DFT-HSE06 predicts that Au substituting for Ni (next to 4 Mo and 8 Pt) in MoPt4Ni3 (C2/m) (1 in 12) (remark: doubtful: it includes the strain energy of another functional's geometry) has a substitution energy of 0.97 eV. SCAN+rVV10 gives neutral interstitial platinum in SrPt3P (C2/m, No. 12) (supercell size: 30 atoms) a density of states within about 0.4 eV of the Fermi level of 0.293 states/eV per atom. DFT-PBEsol predicts that a gallium-for-silicon substitution in Si4Sn3Ge (P-43m, No. 215) (6.25% Ga substitution) has a density of states within about 0.4 eV of the Fermi level of 0.166 states/eV per atom. DFT-PBEsol predicts that SrPb3O4 (Pm-3m, No. 221) (remark: doubtful: the cell and its end members may not have kept one structure) has an energy of mixing from SrO and PbO in the Fm-3m structure of -31.62 meV/atom. DFT-r2SCAN gives VSe (Cmcm, No. 63) a lattice constant a of 3.843 Å, a lattice constant b of 6.372 Å and a lattice constant c of 6.035 Å. TASK gives a neutral vacancy on the aluminum sublattice (site 2 of 2) in LaFeAl2O6 (R3, No. 146) (supercell size: 40 atoms) (remark: not the ground state) a net spin moment of the cell of 17 μB and a largest spin moment on one atom of 4.194 μB. SevenNet-l3i5 (machine-learned potential) gives VFe2Pt2 (C2/m, No. 12) (remark: doubtful: it relaxed to a cell whose proportions differ from the given one's by over 8%) a volume of 13.2 Å³ per atom. DFT (LDA) gives neutral interstitial silicon in Ba2Pt3ZnSi4 (P-4m2, No. 115) (supercell size: 30 atoms) a density of states within about 0.4 eV of the Fermi level of 0.420 states/eV per atom. In the lab, LaGe2 (I41/amd) shows a = 4.321, c = 14.209 Å (α-ThSi2 type). DFT-r2SCAN predicts that alpha-ThSi2-type LaGe2 has a lattice constant a of 4.312 Å and a lattice constant c of 15.57 Å. DFT-PBEsol predicts that CoPdGe2Si2 (R3m, No. 160) has a density of states within about 0.2 eV of the Fermi level of 0.245 states/eV per atom, a shear modulus (Hill average) of 34.91 GPa, a Young's modulus (Hill average) of 96.83 GPa, an elastic constant C11 of 194.4 GPa, an elastic constant C12 of 110.1 GPa and an elastic constant C13 of 122.9 GPa. DFT (LDA) predicts that Ru substituting for Bi (site 2 of 2) in BiTaO4 (P-1) (1 in 4) (remark: doubtful: it includes the strain energy of another functional's geometry) has a substitution energy of 4.04 eV. DFT-r2SCAN gives a neutral vacancy on the copper sublattice (site 2 of 4) in AgCu8In3 (Cm, No. 8) (supercell size: 36 atoms, reference: pure elements) a formation energy of 0.91 eV. DFT-PBEsol predicts that a neutral aluminum-on-titanium antisite (14-fold site) in Ti6Al2P (P-62m, No. 189) (supercell size: 54 atoms, reference: pure elements) has a formation energy of 0.25 eV. DFT-r2SCAN gives a niobium-for-scandium substitution in ScNi2P2 (P-3m1, No. 164) (on 1 of 6 sublattice sites) a substitution energy of 1.15 eV. DFT-HSE06 predicts that Ba2SrLaRuZnO8 (Amm2, No. 38) has a formation energy of -2.39 eV per atom. rVV10 predicts that a tin-for-bismuth substitution (site 1 of 4) in Bi8Te3 (R-3m, No. 166) (4.17% Sn substitution) has a lattice constant a of 4.561 Å, a lattice constant c of 66.44 Å, a mean distance from the doped site to its 6 nearest neighbours of 3.304 Å and a change in volume per atom of -0.971 %. AM05 gives Zr3Fe2Cu (P4/mmm, No. 123) a density of states within about 0.4 eV of the Fermi level of 0.855 states/eV per atom. DFT-r2SCAN gives the orthorhombic GdVO3 (100) surface (8.4 Å thin film) (remark: not the ground state; doubtful: it includes the strain energy of another functional's geometry) a surface energy of 1.45 J/m². DFT-r2SCAN predicts that a gallium-for-lead substitution in PbB4O7 (Pmn2_1, No. 31) (on 1 of 4 sublattice sites) has a net spin moment of the cell of 1 μB and a largest spin moment on one atom of 0.267 μB. MACE-MPA-0 (machine-learned potential) gives the Ti8In (100) surface (I4/mmm, No. 139) (17.7 Å thin film) a surface energy of 1.97 J/m². r2SCAN50 gives SnTaNbO6 (Cm, No. 8) a calculated widest gap near the Fermi level of 5.945 eV and a calculated gap between filled and empty levels of 5.945 eV. MS2 predicts that the LiBaP (11-20) surface (P6_3/mmc, No. 194) (11.2 Å thin film) has an electron affinity of 2.06 eV. DFT-PBEsol predicts that the Cu2SnS3 (010) surface (Imm2, No. 44) (22.8 Å thin film) has a surface energy of 0.37 J/m². optB88-vdW gives a neutral vacancy on the scandium sublattice (site 2 of 2) in Sc8GeAs5 (I-4, No. 82) (supercell size: 28 atoms) a density of states within about 0.4 eV of the Fermi level of 0.775 states/eV per atom. BLYP predicts that the (11-20) surface of K2Na2HgAs2 (R-3m) (13.3 Å film) has an electron affinity of 1.91 eV. DFT-PBEsol gives AgLiCdSiSe4 (I-4) a volume of 24.2 Å³ per atom. r2SCAN+D3(BJ) predicts that a tungsten-for-calcium substitution in triclinic CaGe2O5 (on 1 of 4 sublattice sites) (remark: doubtful: the moment doesn't fit the electron count, so bands are partly filled on this k-mesh) has a net spin moment of the cell of 3.058 μB and a largest spin moment on one atom of 1.611 μB. DFT-PBEsol gives the (11-20) surface of Zr2SbP (P63/mmc) (9.5 Å film) a surface energy of 1.76 J/m². In the lab, undoped Sr2TiO4 (I4/mmm) shows a band gap of 3.25 eV (powder, photoelectrochemical photocurrent spectrum). DFT-HSE06 gives a phosphorus-for-oxygen substitution (next to 2 Ti) in layered perovskite Sr2TiO4 (on 1 of 20 sublattice sites) a calculated widest gap near the Fermi level of 1.829 eV, a calculated gap between filled and empty levels of 1.829 eV, a net spin moment of the cell of 1 μB and a largest spin moment on one atom of 0.310 μB. HSEsol gives the Fe4Co3 (0001) surface (R-3m, No. 166) (11.3 Å thin film) a magnetic moment of 2.54 μB per atom. DFT-PBEsol gives NbIr3Si2 (P4/mmm, No. 123) a volume of 13.8 Å³ per atom. DFT-PBEsol gives the Mg2Ru2P (100) surface (P4/mbm, No. 127) (9.0 Å thin film) a surface energy of 2.05 J/m².